Calculated properties

| crystal | symmetry | system | functional | remark | result | observed |
|---|---|---|---|---|---|---|
| Ba2SnTe3 | C2/c | -0.75% biaxial strain in the (001) plane | r2SCAN | - | total energy per atom referenced to zero strain 0.970 meV/atom; mean in-plane normal stress in the tension-positive convention -0.458 GPa | - |
| Cd7MgS6Se2 | P3m1, trigonal | - | SevenNet-0 (machine-learned potential) | - | K_0 49 GPa | - |
| CoNiP | P4/nmm, tetragonal | -1.5% biaxial strain in the (100) plane | r2SCAN | doubtful | total energy per atom referenced to zero strain 6.136 meV/atom | - |
| Li2NaTaSe2S2 | Fmm2, orthorhombic | - | HSE06 | - | calculated energy band gap 3.19 eV | - |
| A15 niobium | - | - | HSE06 | - | DOS within ~0.2 eV of E_F 0.784 states/eV per atom | - |
| Co5Ge | P-3m1, trigonal | at 2.5 GPa | r2SCAN | - | magnetic moment 1.46 μ_B/atom | - |
| EuCo4P3 | P4/mmm, tetragonal | +2% biaxial strain in the (001) plane | PBEsol+SOC | - | DOS within ~0.2 eV of E_F 0.835 states/eV per atom; maximum local spin moment 6.392 μ_B; maximum absolute local orbital moment 0.380 μ_B | - |
| BaPbNCl | Pmm2, orthorhombic | at 4.5 GPa | HSE06 | - | calculated energy band gap 0.00 eV | - |
| MgCd6ZnS8 | P-42m, tetragonal | at 1 GPa | PBEsol | - | orientationally averaged effective hole mass (harmonic average) 0.357 m_e | - |
| Mo2VReS8 | Imm2, orthorhombic | +2.4% biaxial strain in the (010) plane, other dimensions held | r2SCAN+D3(BJ) | doubtful: the gap is so narrow that the bands may be inverted | effective mass of electrons 0.77 m_e | - |
| LaGaB2O6 | R-3, rhombohedral | - | SevenNet-0 (machine-learned potential) | - | formation energy from the elements -2.66 eV/atom | - |
| HgZn4S2Te3 | R3m | - | r2SCAN | - | formation energy from the elements -0.54 eV/atom | - |
| AlTe | Fm-3m | - | BEEF-vdW | - | DOS within ~0.2 eV of E_F 0.463 states/eV per atom; mean magnitude of the group velocity on the Fermi surface 9.431 10⁵ m/s | - |
| Mn4VFeSi2N2 | I422 | - | PET-OMat-S (machine-learned potential) | - | K_0 181 GPa | - |
| V4SSe6Te | Cm, monoclinic | - | rev-vdW-DF2 | - | atomic volume 20.4 Å³ per atom | - |
| BaSr2S3 | C2/c | - | PBEsol | - | formation energy from the elements -2.17 eV/atom | - |
| C14H10Al2Cl4O4 | P-1, triclinic | - | vdW-DF3-opt2 | - | calculated energy band gap 2.97 eV | - |
| C12H16CdN2O8 | C2/m, monoclinic | - | r2SCAN+D3(BJ) | doubtful | orientationally averaged effective hole mass (harmonic average) 4.334 m_e | - |
| ordered PbS0.2Se0.8 | C2/m, monoclinic | -1% biaxial strain in the (001) plane | r2SCAN | - | total energy per atom referenced to zero strain 1.915 meV/atom; mean in-plane normal stress in the tension-positive convention -1.042 GPa | - |
| PbGe2Cl6 | C2/m, monoclinic | - | r2SCAN+rVV10 | - | effective mass of electrons 0.54 m_e | - |
| ordered SnS0.6Se0.4 | Immm, orthorhombic | - | PBEsol | - | density ρ 5.701 g cm⁻³; mean distance to the closest neighbouring atom 2.880 Å; a 4.116 Å; b lattice parameter 5.833 Å; cell parameter along the c axis 20.57 Å; mean Sn-site bond distance (CN = 6) 2.912 Å | - |
| YCuSi | P63/mmc, hexagonal | - | PET-OMat-S (machine-learned potential) | - | atomic volume 18.5 Å³ per atom | volume = 18.49 Å³/atom (diffraction) |
| VAg4 | C2/m, monoclinic | - | PBEsol | - | DOS within ~0.4 eV of E_F 0.735 states/eV per atom; highest phonon frequency at q = 0 for the cell used in the calculation 205.0 cm^-1; maximum local spin moment 2.407 μ_B | - |
| Fe5Co6Ga | Cmmm, orthorhombic | - | MACE-MPA-0 (machine-learned potential) | without LO-TO splitting | top zone-centre optical mode 265 cm^-1 | - |
| Ir2AgCuAl6 | P3m1 | on the lattice of Ni2AgCuAl6 | rMS-RPBEl | - | DOS within ~0.2 eV of E_F 0.249 states/eV per atom | - |
| Ti2Ag3Al3 | Pmmm, orthorhombic | - | MACE-MPA-0 (machine-learned potential) | - | K_0 105 GPa | - |
| CoNi3Ge2 | P4mm | - | r2SCAN | - | atomic volume 11.9 Å³ per atom | - |
| GaAl5N5Sb | P3m1 | +0.75% biaxial strain in the (0001) plane | r2SCAN+rVV10 | - | a 3.123 Å; cell parameter along the c axis 18.78 Å; density ρ 4.148 g cm⁻³; mean distance to the closest neighbouring atom 1.975 Å; distance from antimony to the closest atom in its first coordination shell 2.764 Å; maximum distance from Sb to its first-shell neighbors 3.123 Å | - |
| PtCo8 | I4/mmm, tetragonal | - | r2SCAN | - | formation energy from the elements -0.05 eV/atom | - |
| silver pyrosilicate | C2/m, monoclinic | - | GW (G0W0@r2SCAN) | - | calculated energy band gap 1.41 eV | - |
| TiGeSe | P4/nmm | - | r2SCAN | - | a 3.603 Å; cell parameter along the c axis 7.900 Å; density ρ 6.458 g cm⁻³; mean distance to the closest neighbouring atom 2.654 Å; distance from titanium to the closest atom in its first coordination shell 2.707 Å; maximum distance from Ti to its first-shell neighbors 2.841 Å | - |
| triiron tetraselenide | C2/m, monoclinic | -2% uniaxial strain along [100] | PBEsol | - | atomic volume 15.0 Å³ per atom | unstrained Fe3Se4 (C2/m): volume = 17.70 Å³/atom (diffraction) |